NbTiO4 [I-4m2], (100) slab, d_slab = 3.9 Å | GGA-PBEsol | mean nearest-neighbor separation 1.869 angstrom | film thickness (nucleus to nucleus) 2.317 angstrom | separation of the closest pair of atoms 1.788 angstrom
BiSb3Se2Te4 [Pm], 2D form, thickness of 2 layers | HSE06@PBE | calculated band gap 0.7 eV
HgK2O2 [I4/mmm] | GGA-PBEsol | atomic volume 21 Å^3/atom; vs experiment: volume 21.47 Å³/atom (diffraction)
PNbS4 [I-4], Mo substituting for Nb, 1 in 8 | r2SCAN+D3(BJ)-ATM (remark: doubtful) | net spin magnetisation per cell 1.061 μ_B
Ni3Sn3Bi [Cm] | r²SCAN | atomic volume 19 Å^3/atom
InSe [R3m], sheet, 2 layers | optB88-vdW | electron affinity (EA) 4.9 eV; vs experiment: InSe (layered, R3m): electron affinity 4.45 eV (few layers)
Mg2Au3 [P-3m1], (0001) slab, d_slab = 11.2 Å | r²SCAN | calculated band gap 0.0 eV
CuTi [P-6m2] | GGA-PBE | unit-cell parameter a 2.709 angstrom | cell parameter along the c axis 4.566 angstrom | crystallographic density D_x 6.377 g/cm³ | mean nearest-neighbor separation 2.709 angstrom | separation of the closest pair of atoms 2.709 angstrom; vs experiment: CuTi (amorphous): density 6.25 g/cm³
Ir3V [I4/mmm], (100) slab, d_slab = 9.5 Å | r²SCAN | density of electronic states g(E) within roughly 0.2 eV on either side of the Fermi level 0.972 states/eV per atom
NiTiSi2 [P4/mmm], Pd_Ni defect, 25% Pd doping | GGA-PBE | density of electronic states g(E) within roughly 0.4 eV on either side of the Fermi level 0.484 states/eV per atom
ordered ZnS0.6Se0.4 [Cm], Se_i (q = 0) defect, 30-site supercell, all Δμ = 0 relative to the elemental phases | SevenNet-l3i5 (machine-learned potential) | E_form 2.2 eV
Al3BP4 [P-43m] | r²SCAN | calculated band gap 1.3 eV
FeNi3, (111) slab, approximately 8 Å thick | revPBE (remark: doubtful) | spin polarization near the Fermi level -67.36 %
ordered Bi2PTe2.5Se0.5 [P3m1], V_Bi (q = 0) defect (site 1 of 4), 36 atoms/cell | PW91 | calculated energy of the lowest unoccupied state relative to the highest occupied state 0.000 eV
ordered Hf0.5Ti0.5N [P4/mmm] | PET-OMAD-S (machine-learned potential) | atomic volume 10 Å^3/atom
AlGa2N3 [P3m1] | GLLB-SC | calculated E_g^dir 3.816 eV; vs experiment: AlGa2N3 (alloy, P63mc): band gap 4.09 eV (film, photoluminescence peak)